compound, symmetry, measured, method, remark, result
InAsSe, Pnma, -, r2SCANh, -, "calculated smallest direct band-gap energy E_g,dir 1.41 eV; bandgap calculated with spin–orbit coupling (SOC) 1.40 eV; density 5.24 g/cm^3; energy relative to the most stable decomposition products 48 meV atom⁻¹"
Mo8ClF47, I4mm, -, HSE06+D3, -, "calculated smallest direct band-gap energy E_g,dir 4.23 eV; bandgap calculated with spin–orbit coupling (SOC) 4.15 eV; density 2.75 g/cm^3; energy relative to the most stable decomposition products 24 meV atom⁻¹"
Bi3RuO7, C2221, -, HSE06, -, "calculated smallest direct band-gap energy E_g,dir 1.04 eV; bandgap calculated with spin–orbit coupling (SOC) 0.94 eV"
Ag2PbTeS2, Imm2, -, HSE06, -, "calculated smallest direct band-gap energy E_g,dir 0.13 eV; bandgap calculated with spin–orbit coupling (SOC) 0.14 eV"
SrBiO2(NO3), Cmcm, -, HSE06, -, "calculated smallest direct band-gap energy E_g,dir 3.65 eV; bandgap calculated with spin–orbit coupling (SOC) 3.47 eV"
HfGeTe4, Cmc21, -, HSE06, -, "calculated smallest direct band-gap energy E_g,dir 0.87 eV"
CdGa2SnAs4, I-42m, -, HSE06, -, "calculated smallest direct band-gap energy E_g,dir 0.63 eV; bandgap calculated with spin–orbit coupling (SOC) 0.51 eV"
Tl3NbTe4, I-43m, -, r2SCAN+rVV10, -, "calculated smallest direct band-gap energy E_g,dir 1.56 eV"
NaInSe2, R-3m, -, HSE06, -, "calculated smallest direct band-gap energy E_g,dir 2.14 eV; bandgap calculated with spin–orbit coupling (SOC) 1.83 eV; density 5.08 g/cm^3; energy relative to the most stable decomposition products 24 meV atom⁻¹"
BaCd2O3, Pmmn, -, HSE06, -, "calculated smallest direct band-gap energy E_g,dir 2.46 eV"
Ca2Hf7O16, R-3, -, HSE06, -, "calculated smallest direct band-gap energy E_g,dir 6.02 eV; bandgap calculated with spin–orbit coupling (SOC) 5.98 eV"
RbSmSe2, R-3m, -, HSE06, 4f levels left out, "calculated smallest direct band-gap energy E_g,dir 3.34 eV; bandgap calculated with spin–orbit coupling (SOC) 2.50 eV"
Ag2PbHgSe2S2, C2, -, HSE06, -, "calculated smallest direct band-gap energy E_g,dir 0.10 eV; bandgap calculated with spin–orbit coupling (SOC) 0.07 eV"
kesterite AgCuZnSnSe4, -, "AgCuZnSnSe4 (alloy, I-4): band gap 1.12 eV (film)", HSE06, -, "calculated smallest direct band-gap energy E_g,dir 0.79 eV"
PbSb2Te4, R-3m, -, HSE06, -, "calculated smallest direct band-gap energy E_g,dir 0.61 eV; bandgap calculated with spin–orbit coupling (SOC) 0.09 eV"
Sn3WO6, C2/c, -, HSE06, -, "calculated smallest direct band-gap energy E_g,dir 2.79 eV"
Ba3Se2O9, P63/mmc, -, HSE06, -, "calculated smallest direct band-gap energy E_g,dir 4.10 eV"
Sr6ScGa(BO3)6, R-3, -, HSE06, -, "calculated smallest direct band-gap energy E_g,dir 6.83 eV; bandgap calculated with spin–orbit coupling (SOC) 6.73 eV"
dolomite-type SrSn(BO3)2, R-3, -, HSE06, -, "calculated smallest direct band-gap energy E_g,dir 6.36 eV"
NaYW2O8, C2/m, -, HSE06, -, "calculated smallest direct band-gap energy E_g,dir 5.16 eV; bandgap calculated with spin–orbit coupling (SOC) 5.09 eV"
TlAgPbAs2S5, P-1, -, HSE06, -, "calculated smallest direct band-gap energy E_g,dir 2.42 eV; bandgap calculated with spin–orbit coupling (SOC) 2.09 eV"
InAlS3, P61, -, HSE06, -, "calculated smallest direct band-gap energy E_g,dir 3.53 eV; bandgap calculated with spin–orbit coupling (SOC) 3.44 eV"
ordered Sb2Se1.5S1.5, Pmc21, "Sb2Se1.5S1.5 (alloy, Pnma): band gap 1.33 eV (nanostructure, optical absorption)", HSE06, -, "calculated smallest direct band-gap energy E_g,dir 1.60 eV"
PbHf2O5, Pmmn, -, r²SCAN, -, "calculated smallest direct band-gap energy E_g,dir 2.92 eV"
YMoN3, C2/c, -, HSE06, -, "calculated smallest direct band-gap energy E_g,dir 3.20 eV; bandgap calculated with spin–orbit coupling (SOC) 2.98 eV"
AlSe, P63/mmc, -, HSE06+D3, -, "calculated smallest direct band-gap energy E_g,dir 3.05 eV; bandgap calculated with spin–orbit coupling (SOC) 1.60 eV; density 3.68 g/cm^3; energy relative to the most stable decomposition products 40 meV atom⁻¹"
CaBi2Se4, P2/m, -, HSE06, -, "calculated smallest direct band-gap energy E_g,dir 1.59 eV; density 6.17 g/cm^3; energy relative to the most stable decomposition products 56 meV atom⁻¹"
Ag2MgSiS4, Pc, -, HSE06, -, "calculated smallest direct band-gap energy E_g,dir 3.27 eV; bandgap calculated with spin–orbit coupling (SOC) 3.14 eV"
B6As, R-3m, "B6As (R-3m): smallest direct gap 3.46 eV (film, room-temperature spectroscopic ellipsometry)", HSE06, -, "calculated smallest direct band-gap energy E_g,dir 3.55 eV"
Ga2GeTe, I-42d, -, HSE06, -, "calculated smallest direct band-gap energy E_g,dir 1.13 eV; bandgap calculated with spin–orbit coupling (SOC) 0.95 eV"
Bi2FeAlO6, Pc, -, HSE06, -, "calculated smallest direct band-gap energy E_g,dir 3.36 eV"
half-Heusler TiPdSn, F-43m, -, HSE06, -, "calculated smallest direct band-gap energy E_g,dir 1.64 eV; bandgap calculated with spin–orbit coupling (SOC) 0.71 eV"